Calculated properties

* CuPbAsS₃ (Pmn2₁): DFT-HSE06 calculated maximum gap around the Fermi energy 1.746 eV, calculated ε(lowest unoccupied) − ε(highest occupied) 1.746 eV; vs lab value: band gap 1.33 eV (295 K)
* Na4MgSi2Se6 (C2), neutral Se vacancy (site 1 of 3), 26-atom cell: TM calculated maximum gap around the Fermi energy 2.026 eV, calculated ε(lowest unoccupied) − ε(highest occupied) 2.026 eV; vs lab value: undoped Na4MgSi2Se6 (C2): band gap 2.85 eV (UV-vis-NIR diffuse reflectance)
* monoclinic Ga2S3 (Cc), Na substituting for Ga (site 1 of 2), 6.25% Na: DFT-r2SCAN calculated maximum gap around the Fermi energy 1.220 eV, calculated ε(lowest unoccupied) − ε(highest occupied) 1.220 eV; vs lab value: undoped Ga2S3 (Cc): band gap 2.8 eV
* GaPO2S2 (P1), neutral P-on-Ga antisite, 36-atom cell: DFT-HSE06 calculated maximum gap around the Fermi energy 4.173 eV, calculated ε(lowest unoccupied) − ε(highest occupied) 4.173 eV